DFT results

| crystal | space group | case | method | remark | result | lab value |
|---|---|---|---|---|---|---|
| tetradymite-type Bi$_2$Se$_2$Te | - | Cd atom occupying a Bi lattice site (Cd$_\text{Bi}$), 1 of 14 replaced | HSE06+D3(BJ) | doubtful: it includes the strain energy of another functional's geometry | ΔE$_{sub}$ 0.4 eV | - |
| tetragonal Ta$_3$Ni$_2$ | I4/mmm, no. 139 | neutral vacant Ta site (Va$_\text{Ta}$) (14-fold site), 25-atom supercell | DFT (LDA) | - | density of states within about 0.4 eV of the Fermi energy 0.821 states/eV per atom | - |
| tetragonal YVGe | P4/nmm, no. 129 | (100) facet, film thickness 9.6 Å | DFT (PBEsol) | - | surface formation energy 1.8 J/m² | - |
| MoIr2Co | I4/mmm | (100) surface, 7.6 Å film | r2SCAN+rVV10 | - | work function 5.1 eV | - |
| orthorhombic Ti$_2$Co$_3$Cu$_3$ | Fmmm, no. 69 | - | hybrid DFT (HSE06) | - | theoretical band gap 0.0 eV | - |
| cubic Co | Fm$\bar{3}$m, no. 225 | W substitutional (W$_\text{Co}$), 1 of 27 replaced | vdW-DF-cx | - | density of states within about 0.4 eV of the Fermi energy 1.246 states/eV per atom; spin polarization near E$_F$ -58.80 %; highest spin moment of any atom 1.668 μ_B | - |
| Ga5AlN6 | Pmm2 | neutral N vacancy (site 4 of 4), 48-atom cell | hybrid DFT (HSE06) | - | theoretical largest eigenvalue gap in the neighborhood of the Fermi level 2.710 eV; theoretical energy gap between occupied and unoccupied states 0.000 eV; cell spin magnetic moment 1 μ_B; highest spin moment of any atom 0.043 μ_B | - |
| orthorhombic Pb$_2$SnS$_3$ | Pmmn, no. 59 | (110) facet, film thickness 11.7 Å | DFT (r2SCAN) | - | theoretical band gap 1.3 eV | - |
| cubic PdCu$_4$In | F$\bar{4}$3m, no. 216 | Sn atom occupying an In lattice site (Sn$_\text{In}$), 1 of 4 replaced | vdW-DF3-opt2 | doubtful: it includes the strain energy of another functional's geometry | ΔE$_{sub}$ 0.1 eV | - |
| cubic Cs$_2$SiH$_6$ | Fm$\bar{3}$m, no. 225 | Al atom occupying a Si lattice site (Al$_\text{Si}$), 1 of 8 replaced | DFT (r2SCAN) | - | ΔE$_{sub}$ 2.0 eV | - |
| tetragonal La$_4$Ni$_3$Sb$_8$ | P$\bar{4}$m2, no. 115 | neutral vacant La site (Va$_\text{La}$) (13-fold site), 30-atom supercell | r2SCAN+rVV10 | - | density of states within about 0.4 eV of the Fermi energy 0.559 states/eV per atom | - |
| tetragonal Cs$_2$CuMnCl$_6$ | I4/mmm, no. 139 | - | hybrid DFT (HSE06) | doubtful | highest spin moment of any atom 4.477 μ_B | - |
| monoclinic Ag$_4$TiSiTe$_6$ | Cm, no. 8 | - | hybrid DFT (HSE06) | - | theoretical band gap 0.8 eV | - |
| monoclinic W$_2$Mo$_2$S$_5$Te$_3$ | Pm, no. 6 | - | r2SCAN+D3(BJ) | - | theoretical largest eigenvalue gap in the neighborhood of the Fermi level 0.623 eV; theoretical energy gap between occupied and unoccupied states 0.623 eV | - |
| triclinic AsNbO$_4$ | P$\bar{1}$, no. 2 | - | HISS+SOC | - | theoretical min. direct gap 4.792 eV; orientationally averaged effective hole mass (harmonic average) 1.540 mₑ | - |
| NiPo | P63/mmc | (10-10) surface, 14.4 Å film | DFT (PBEsol) | - | density of states within about 0.2 eV of the Fermi energy 0.666 states/eV per atom | - |
| trigonal InAl$_3$PAs$_3$ | P3m1, no. 156 | neutral vacant As site (Va$_\text{As}$) (site 2 of 3), 32-atom supercell | r2SCAN+D3(BJ)-ATM | doubtful: the moment doesn't fit the electron count, so bands are partly filled on this k-mesh | theoretical energy gap between occupied and unoccupied states 0.000 eV | - |
| tetragonal Cs$_5$Hg$_{19}$ | I4/m, no. 87 | - | DFT (r2SCAN) | - | formation enthalpy -0.3 eV per atom | - |
| Mg6In2Ga | P-62m | - | PET-OMat-S (machine-learned potential) | - | compression modulus 42 GPa | - |
| orthorhombic Ag$_2$SeO$_4$ | Fddd, no. 70 | - | hybrid DFT (HSE06) | - | lattice parameter a 6.059 Å; b-axis lattice constant 11.08 Å; lattice constant c 12.79 Å; density 5.547 g/cc; mean NN distance 1.850 Å; shortest interatomic contact 1.645 Å | a = 6.053, b = 10.39, c = 13 Å (diffraction, on the paper's own axes) |
| TaMoO4 | Cmmm | - | DFT (PBEsol) | - | atomic volume 11 Å3/atom | - |
| rhombohedral CuNO$_3$ | R$\bar{3}$c, no. 167 | P atom occupying a N lattice site (P$_\text{N}$), 1 of 8 replaced | HSEsol | - | theoretical largest eigenvalue gap in the neighborhood of the Fermi level 1.344 eV; theoretical energy gap between occupied and unoccupied states 1.344 eV | - |
| monoclinic Au$_4$Sn$_2$Sb | P2$_1$/m, no. 11 | - | DFT (r2SCAN) | - | density of states within about 0.4 eV of the Fermi energy 0.399 states/eV per atom | - |
| Cu$_2$Sb$_2$Se$_5$ | - | neutral vacant Sb site (Va$_\text{Sb}$) in a sheet, 36-atom supercell | DFT (PBEsol) | doubtful | work function 5.4 eV | - |